Ti4CrFe3 (P4/mmm) | r²SCAN | average volume per atom 12.9 Å^3/atom
SrTa2O6 (strontium metatantalate) (P4/mmm) | GGA-PBEsol | elastic stiffness coefficient c33 440.4 GPa | elastic stiffness coefficient c44 56.22 GPa | Poisson's ratio ν_H in the Hill approximation 0.300 | longitudinal acoustic velocity (polycrystalline average) 6.825 km s⁻¹ | transverse elastic wave velocity in the polycrystal 3.645 km s⁻¹ | elastic-constant Debye temperature T_D 506.8 K
MAX-phase V2GaC, (10-10) biaxial strain, ε = -2.4% | GGA-PBEsol | average volume per atom 11.2 Å^3/atom
Mo4SSe3Te4 (Cm), under 4 GPa | PBE0@PBE | calculated band gap 1.39 eV
Pd2Sn3 (P63/mmc), -4.5% biaxial strain in the (10-10) plane | GGA-PBEsol | density of states within about 0.2 eV of the Fermi energy 0.311 states/eV per atom | E_strain 34.51 meV per atom | direction-averaged in-plane stress σ_ip (positive for tension) -5.862 GPa
LaGe (lanthanum monogermanide) (Cmcm) | DFT-LDA | average volume per atom 25.3 Å^3/atom
Pd3InSn2Sb6 (R-3) | GGA-PBEsol | density of states within about 0.4 eV of the Fermi energy 0.514 states/eV per atom
FePd2Ni5 (I4/mmm), under 1.5 GPa | BEEF-vdW | calculated band gap 0.00 eV
W2SeTe3 (Pm) | DFT-LDA | density of states within about 0.2 eV of the Fermi energy 0.222 states/eV per atom
TaCoNi2 (Amm2), (001) biaxial strain, ε = +1.5% | r²SCAN | longest Ni bond length in the first coordination shell 2.774 angstrom | ε_⊥ (normal to the (001) plane) -1.163 %
RbKLi2Cd2Te4 (C222) | r²SCAN | calculated band gap 1.94 eV
VGaF3 (Pm-3m), (001) biaxial strain, ε = -1% | r2SCAN+rVV10 | net spin moment 0.00 μB/atom
GeSb2Se4, atomically thin sheet | HSE12s | calculated band gap 0.39 eV
TiIr2Ga (I4/mmm), [001] axis strained uniaxially by -3% | rSCAN | density of states within about 0.2 eV of the Fermi energy 0.238 states/eV per atom | ⟨v_F⟩ 7.111 10⁵ m/s
RuBi2O6 (C2/m) | GGA-PBEsol | calculated band gap 0.00 eV
NbGeO4 (Cmmm) | GGA-PBEsol | ΔH_f -2.23 eV per atom
Cu2InGaSe4 (I-4) | SOGGA | elastic stiffness coefficient c33 32.43 GPa | elastic stiffness coefficient c44 5.25 GPa | Poisson's ratio ν_H in the Hill approximation 0.317 | longitudinal acoustic velocity (polycrystalline average) 2.689 km s⁻¹ | transverse elastic wave velocity in the polycrystal 1.391 km s⁻¹ | elastic-constant Debye temperature T_D 161.7 K
Ti4Ru6Bi2SbAs (Cm), -2% biaxial strain in the (001) plane | r²SCAN | E_strain 14.02 meV per atom | direction-averaged in-plane stress σ_ip (positive for tension) -6.539 GPa
CrAlF6 (P4/mmm), P4/mmm chemical order, 67% hetero-pairs | PBEsol+DMFT | largest persistent d-electron local moment in the paramagnet 2.933 μB | largest unscreened (instantaneous) d-shell local moment 3.016 μB
Rh2Au4In7Sn (Pm) | HSE | average volume per atom 22.2 Å^3/atom
CsRbRuCl4Br2 (I-4m2) | DFT-LDA | density of states within about 0.2 eV of the Fermi energy 0.674 states/eV per atom | DOS spin polarization near E_F -98.70 % | maximum atom-resolved spin moment 1.353 μB
Pd2TeSeO6 (Cm), [010] axis strained uniaxially by -1% | rVV10 | E_strain 0.474 meV per atom | stress along the uniaxial loading direction (positive for tension) -1.011 GPa
C15Bi2O15W3 (P-1), under 1 GPa | rVV10 (remark: doubtful: the cell isn't fully relaxed) | average volume per atom 16.0 Å^3/atom [measured: C15Bi2O15W3 (P-1) at ambient pressure: volume = 17.61 Å³/atom (diffraction)]
CrIr3 (Pm-3m), [111] axis strained uniaxially by -0.75% | DFT-LDA | net spin moment 0.25 μB/atom
Nb4SiC5 (R3m) | optB88-vdW | density of states within about 0.2 eV of the Fermi energy 0.664 states/eV per atom
Nb3Fe2Ni (I4/mmm) | GGA-PBEsol | net spin moment 0.28 μB/atom
PtCu3Al6 (P3m1), +2.4% biaxial strain parallel to (0001), zero out-of-plane strain | PET-OMat-S (machine-learned potential) | E_strain 13.35 meV per atom | direction-averaged in-plane stress σ_ip (positive for tension) 5.536 GPa
Mg3HfIr8 (P3m1), constrained to the Mg3HfCo8 lattice | HSE | calculated band gap 0.00 eV
Sb2Se2Te (R-3m), uniaxial strain ∥ [0001]: +2%, transverse dimensions constant | TASK | calculated band gap 1.03 eV
Os4Rh5 (I4/mmm), constrained to the Os4Pt5 lattice | HSE | calculated band gap 0.00 eV
In6BSb7 (R3) | SevenNet-0+D3(BJ) (machine-learned potential) | elastic stiffness coefficient c44 9.08 GPa | Poisson's ratio ν_H in the Hill approximation 0.388 | empirically predicted hardness H_V 1.516 GPa | longitudinal acoustic velocity (polycrystalline average) 3.072 km s⁻¹ | transverse elastic wave velocity in the polycrystal 1.315 km s⁻¹ | elastic-constant Debye temperature T_D 139.8 K
BaNbP2 (R-3m) | GGA-PBEsol (remark: without LO-TO splitting) | maximum zone-center phonon frequency (no LO-TO splitting) 347 1/cm